Computed values

crystal, space group, system, theory, result, measured
orthorhombic InS, Pnnm, started as Pnnm, GGA-PBEsol, G_VRH 20.63 GPa; Hill-averaged Young's modulus 51.32 GPa; isotropic Poisson ratio (VRH) 0.244; isotropic aggregate VP 3.392 km s⁻¹; polycrystalline transverse sound velocity 1.974 km s⁻¹, -
ZrOSe, "P4/nmm, #129", -, GGA-PBE, G_VRH 76.78 GPa; Hill-averaged Young's modulus 195.4 GPa; elastic tensor component C11 241.2 GPa; elastic tensor component C12 123.9 GPa; elastic tensor component C13 94.52 GPa, -
B4SbAs2P, "P-42m, #111", -, GFN1-xTB (tight binding), G_VRH 114.2 GPa; Hill-averaged Young's modulus 271.9 GPa; elastic tensor component C11 264.1 GPa; elastic tensor component C12 87.76 GPa; elastic tensor component C13 87.34 GPa; elastic tensor component C33 262.7 GPa, -
ordered K0.5Na0.5MgAs, "P4mm, #99", -, PET-OMAD-S (machine-learned potential), G_VRH 16.53 GPa; Hill-averaged Young's modulus 41.82 GPa; elastic tensor component C11 67.19 GPa; elastic tensor component C12 8.64 GPa; elastic tensor component C13 18.08 GPa; elastic tensor component C33 44.77 GPa, -
Ni2CoPd, "P-6m2, #187", -, SevenNet-0 (machine-learned potential), G_VRH 61.14 GPa; Hill-averaged Young's modulus 166.1 GPa; elastic tensor component C11 286.2 GPa; elastic tensor component C12 184.2 GPa; elastic tensor component C13 110.6 GPa; elastic tensor component C33 374.0 GPa, -
ordered Li0.5Na0.5TaO3, "R3, #146", -, SevenNet-0+D3(BJ) (machine-learned potential), G_VRH 70.50 GPa; Hill-averaged Young's modulus 176.0 GPa; elastic tensor component C11 206.3 GPa; elastic tensor component C12 52.94 GPa; elastic tensor component C13 78.86 GPa; elastic tensor component C33 218.6 GPa, -
rutile manganese difluoride, "P42/mnm, #136", -, GGA-PBE, G_VRH 26.42 GPa; Hill-averaged Young's modulus 71.97 GPa; largest local magnetic moment (spin contribution) 4.441 Bohr magnetons; isotropic Poisson ratio (VRH) 0.362; isotropic aggregate VP 5.687 km s⁻¹, "shear modulus = 30.84 GPa (rutile, 298 K, Hill average from single-crystal elastic constants, resonance), ordered moment = 5.12 μB (for Mn, neutron powder diffraction), Poisson's ratio = 0.341 (rutile, 300 K, Hill average of single-crystal constants, pulse ultrasonic), longitudinal speed of sound = 5.779 km/s (rutile, 300 K, Hill average of single-crystal constants, pulse ultrasonic)"
δ-tungsten mononitride, -, -, MACE-MPA-0 (machine-learned potential), G_VRH 214.6 GPa; Hill-averaged Young's modulus 563.4 GPa; elastic tensor component C11 801.6 GPa; elastic tensor component C12 428.8 GPa; elastic tensor component C13 266.1 GPa; elastic tensor component C33 979.9 GPa, WN (phase not stated): Young's modulus = 390 GPa (single crystal)